Calculated properties

MnP-type palladium monogermanide (space group Pnma), (0 1 0) face, 7.2 Å film | PET-MAD-S 1.6 (machine-learned potential) | γ_surf: 1.18 J/m^2
orthorhombic Sn2S3Se (space group Pmc21), 2D slab, 2 layers | r2SCAN+rVV10 (remark: doubtful) | electron affinity (EA): 5.30 eV
MgZnO2 (space group R3m), (11-20) surface, 8.1 Å film | GGA-PBE (remark: doubtful: it includes the strain energy of another functional's geometry) | γ_surf: 1.14 J/m^2
tetragonal zirconium niobium oxide ZrNbO4 (space group P-4m2) | GGA-PBE (remark: doubtful) | density of states N(E) averaged over approximately EF ± 0.4 eV: 0.509 states/eV per atom
orthorhombic cobalt monoboride (space group Pnma), (1 0 0) face, 10.2 Å film | PET-OMat-S (machine-learned potential) | γ_surf: 2.86 J/m^2
monoclinic SnGeO4 (space group P2/c), neutral germanium vacancy, 24-atom cell, from the pure elements | SevenNet-l3i5+D3(BJ) (machine-learned potential) | defect formation enthalpy ΔHf: 11.77 eV
Cu2NiSn (space group Cmcm) | MACE-MPA-0 (machine-learned potential) | VRH shear modulus G: 43.63 GPa | E_VRH: 117.1 GPa
orthorhombic niobium zirconium oxide NbZr3O8 (space group Pmm2), neutral oxygen vacancy (site 3 of 6), 24-atom cell, from the pure elements | r2SCAN meta-GGA | defect formation enthalpy ΔHf: 5.46 eV
tetragonal titanium molybdenum carbide TiMoC (space group I-4m2), (1 0 0) face, 8.5 Å film | GGA-PBEsol | γ_surf: 2.40 J/m^2
tetragonal germania | RPBE | calculated smallest direct gap: 1.050 eV; vs experiment: band gap 4.68 eV (rutile)
2H-MoTe2 (space group P63/mmc), sheet, 4 layers | HSE06 hybrid DFT | calculated smallest direct gap: 1.519 eV; vs experiment: bulk MoTe2 (P63/mmc): smallest direct gap 1.06 eV (spectroscopic ellipsometry)
rhombohedral CoNi intermetallic (space group R-3m), (10-10) face, 3.5 Å film | PET-OMat-S (machine-learned potential) | γ_surf: 2.43 J/m^2
rhombohedral BaSrHf2Pt4Bi4 (space group R3m) | GGA-PBEsol | formation enthalpy: -0.72 eV/atom
monoclinic gallium aluminum oxide GaAl3O6 (space group Cm), neutral oxygen vacancy (site 5 of 6), 30-atom cell | GGA-PBE | average outward displacement of the defect's nearest neighbors: -0.033 Å | largest displacement magnitude among host-lattice atoms: 0.401 Å
rhombohedral indium aluminum arsenide In3Al2As5 (space group R3m), (11-20) face, 4.2 Å film | r2SCAN+rVV10 | calculated smallest direct gap: 2.185 eV
trigonal Pb2SSe (space group P3m1), (11-20) face, 7.6 Å film | GGA-PBEsol | VBM depth below vacuum: 4.63 eV